We ran vdW-DF3-opt2 on La3Te2I2 (#166) and found that its formation energy from the elements is -1.53 eV atom⁻¹.

We ran r2SCAN+rVV10 on RbReNCl5 (#139) and found that its formation energy from the elements is -1.17 eV atom⁻¹.

When Li3MoBr6 (#160) is calculated with r2SCAN+D4, the calculated density is 3.86 g/cm³ and the E_compound − E_competing phases is 61 meV atom⁻¹.

We ran HSE06 on BaLu3ZrN5 (R3m) and found that its computed lowest direct bandgap is 1.28 eV.

When CaVN2 (#129) is calculated with r2SCAN, the mean atomic volume is 12.8 A^3/atom.

We ran r2SCAN on (NH4)2S4 (#18) and found that its r2SCAN-calculated ε_inf is 3.13.

When CaCo(TeO3)2 (#14) is calculated with r2SCAN+U, the highest magnetic moment on any atom is 2.62 μ_B, the μ_0M is 0.00 T and the min(E_non-FM) − E_FM is -10.8 meV per magnetic atom.

When Ba3AsI3 perovskite is calculated with r2SCAN+rVV10, the formation energy from the elements is -1.83 eV atom⁻¹.

When CrBrCl (Pmn21) is calculated with r2SCAN+rVV10, the frozen-geometry energy gain of ferromagnetic over antiparallel order is -4.8 meV per magnetic atom, the change in E_AFM − E_FM per 1% volume expansion is 0.59 meV per magnetic atom, the volume change on going from antiparallel to parallel spin order is 0.55 %, the ferromagnetic moment size normalised to that in the antiparallel configuration is 1.01, the magnitude of the shift in the ferromagnetic stabilization energy relative to antiparallel order for a 1% larger cell volume is 0.59 meV per magnetic atom and the magnitude of ΔV/V needed to equalise the energies of the two magnetic phases is 2.8 %.

When Cs4KLiGa2F12 (#166) is calculated with r2SCAN, the calculated density is 4.47 g/cm³, the E_compound − E_competing phases is -6 meV atom⁻¹ and the cohesive energy (E_coh) is 4.16 eV atom⁻¹.

We ran HSE06 on PdBr2 (palladium bromide) (#58) and found that its computed lowest direct bandgap is 2.22 eV.

We ran RPBE against the same mixture on KGe3NbO9 (#188) (compare: mixture) and found that its RPBE reaction energy for formation from the competing phases is -108 meV atom⁻¹.

When Li3Er3Sb4 (#220) is calculated with r2SCAN, the formation energy from the elements is -0.80 eV atom⁻¹.

We ran r2SCAN+rVV10 on CuAuIn2Te4 (#111) and found that its bulk elastic modulus is 31 GPa.

We ran r2SCAN+rVV10 on Ba2BeP2 (Ibam) and found that its computed electronic band gap is 0.70 eV.

When Ba6Co5NbO17 (#160) is calculated with r2SCAN+U (remark: the magnetic order is undecided), the net spin moment is 0.34 μ_B/atom.

We ran r2SCAN on MnFeCoNi5 (#47) and found that its highest magnetic moment on any atom is 3.46 μ_B, its μ_0M is 1.52 T, its absolute spin polarisation at the Fermi level is 34 % and its min(E_non-FM) − E_FM is 79 meV per magnetic atom.

When Rb2AgGdCl6 (#225) is calculated with r2SCAN+rVV10 (remark: the crystal is unstable), the energy change on hydrolysis to give HCl is 0.00 eV per H₂O.

When P2O2F4 (#8) is calculated with PBE+D3, the computed lowest direct bandgap is 5.42 eV.

We ran r2SCAN+rVV10 on Cs3PtO4 (#139) and found that its computed electronic band gap is 0.84 eV.

We ran PBE on CsH4IF4 (I-4) and found that its net spin moment is 0.00 μ_B/atom.

When NiCo2S2 (#5) is calculated with r2SCAN, the highest magnetic moment on any atom is 1.14 μ_B, the μ_0M is 0.00 T, the absolute spin polarisation at the Fermi level is 0.0 % and the min(E_non-FM) − E_FM is -50.2 meV per magnetic atom.

When Nb2Ni2In (#65) (no spin) is calculated with r2SCAN, the bulk elastic modulus is 165 GPa.

We ran r2SCAN on Gd2BrCl3 (#156) (remark: the magnetic order is undecided) and found that its highest magnetic moment on any atom is 7.30 μ_B, its μ_0M is 1.09 T and its min(E_non-FM) − E_FM is 0.0 meV per magnetic atom.

When HgHfCl6 (R-3) is calculated with a fit to the RPA's screening (on r2SCAN's bands), the range-separation parameter of the model dielectric function is 1.27 Å⁻¹.

We ran r2SCAN+rVV10 on PaO2I (#164) and found that its calculated density is 8.04 g/cm³, its E_compound − E_competing phases is 84 meV atom⁻¹ and its cohesive energy (E_coh) is 6.53 eV atom⁻¹.

When BeCoF4 (#82) is calculated with r2SCAN+U, the calculated density is 2.43 g/cm³ and the E_compound − E_competing phases is 123 meV atom⁻¹.

We ran r2SCAN on YIr3B2 (#191) and found that its formation energy from the elements is -0.76 eV atom⁻¹.

When K2AgFeI6 (#5) is calculated with r2SCAN+rVV10, the mean atomic volume is 41.5 A^3/atom.

When spinel cobalt chromite (double counting: following, kelvin: 600) is calculated with PBEsol+DMFT at 600 K, paramagnetic, the computed energy gap of the paramagnetic state from dynamical mean-field theory is 2.4 eV, the largest screened local moment along one axis from paramagnetic DMFT is 2.9 μ_B and the maximum instantaneous local moment along a single axis (DMFT) is 3.06 μ_B. Experimentally, CoCr2O4 (Fd-3m) has a band gap of 2.5 eV (single crystal, 10 K, optical conductivity onset from reflectivity).

We ran r2SCAN on SrPbRu2O6 (#139) and found that its highest magnetic moment on any atom is 1.11 μ_B, its μ_0M is 0.38 T, its absolute spin polarisation at the Fermi level is 100 % and its min(E_non-FM) − E_FM is 82 meV per magnetic atom.

When CuCoMnF6 (C2/c) is calculated with r2SCAN+U, the computed electronic band gap is 0.62 eV.